DFT (LDA) predicts that Al<sub>3</sub>BN<sub>2</sub>Sb<sub>2</sub> in Cm, monoclinic has a volume of 15.5 A^3/atom.

PET-OMat-S (machine-learned potential) predicts that CdHgZn2S4 in I-42m has a volume of 23.2 A^3/atom.

HSE12s predicts that Na<sub>2</sub>Ag<sub>2</sub>Al in Immm, orthorhombic has a volume of 24.0 A^3/atom.

DFT (r2SCAN) gives CdZn<sub>3</sub>O<sub>4</sub> in R-3m, rhombohedral a volume of 10.6 A^3/atom.

DFT (LDA) predicts that Li<sub>2</sub>TaNbO<sub>4</sub> in P-6m2, hexagonal (1:1 superlattice) has a volume of 9.2 A^3/atom.

hybrid DFT (HSE06) gives LiAgB<sub>2</sub>Te<sub>4</sub> in I-4, tetragonal a volume of 23.6 A^3/atom.

DFT (r2SCAN) predicts that GaAl<sub>2</sub>As<sub>2</sub>P in Cm, monoclinic has a volume of 22.0 A^3/atom.

PET-OMAD-S (machine-learned potential) gives SiGe in Fmmm, orthorhombic (-1.5% (001) biaxial strain) a volume of 22.1 A^3/atom.

DFT (LDA) predicts that CuHg<sub>2</sub>BS<sub>4</sub> in I-4, tetragonal has a volume of 18.3 A^3/atom.

hybrid DFT (HSE06) gives Sr<sub>2</sub>Ag<sub>6</sub>AlGa<sub>3</sub> in P-6m2, hexagonal a volume of 21.2 A^3/atom.

DFT (PBEsol) gives MgY<sub>3</sub>C in Pm-3m, cubic (under uniaxial strain of +2% in the [110] direction) a volume of 24.2 A^3/atom.

DFT (LDA) predicts that Li<sub>7</sub>TaO<sub>6</sub> in R3, rhombohedral (+1.2% (0001) biaxial strain) has a volume of 9.1 A^3/atom.

DFT (r2SCAN) predicts that LiAg3O2 in Pn-3m has a volume of 14.4 A^3/atom. When LiAg3O2 (Ibam) is measured, the volume is 14.10 Å³/atom (diffraction).

MACE-MPA-0 (machine-learned potential) gives CaZr<sub>2</sub>Pt<sub>3</sub> in P4/mmm, tetragonal a volume of 20.3 A^3/atom.

HSE12s gives ReAlB<sub>4</sub> in P6/mmm, hexagonal a volume of 8.4 A^3/atom.

DFT (PBEsol) predicts that SnHg<sub>2</sub>ZnTe<sub>4</sub> in P-4m2, tetragonal has a volume of 35.0 A^3/atom.